{"compound": "wurtzite cadmium sulfide", "space_group": "P63mc, No. 186", "method": "DFT-PBEsol", "Voigt–Reuss–Hill shear modulus [GPa]": 17.19, "Hill-averaged Young's modulus [GPa]": 47.16, "elastic stiffness coefficient c11 [GPa]": 85.50, "elastic stiffness coefficient c12 [GPa]": 52.36, "elastic stiffness coefficient c13 [GPa]": 45.07, "experiment": "shear modulus 15 GPa (hexagonal, 293 K, polycrystal average from single-crystal data), Young's modulus 45 GPa, C11 90.7 GPa, C12 52.12 GPa (quoted from Bolef et al.), C13 47.9 GPa (hexagonal, single crystal, 293 K, ultrasonic)"}
{"compound": "hexagonal close-packed lithium", "method": "DFT-PBEsol", "remark": "without LO-TO splitting", "highest-frequency Γ mode without LO–TO splitting [cm⁻¹]": 308}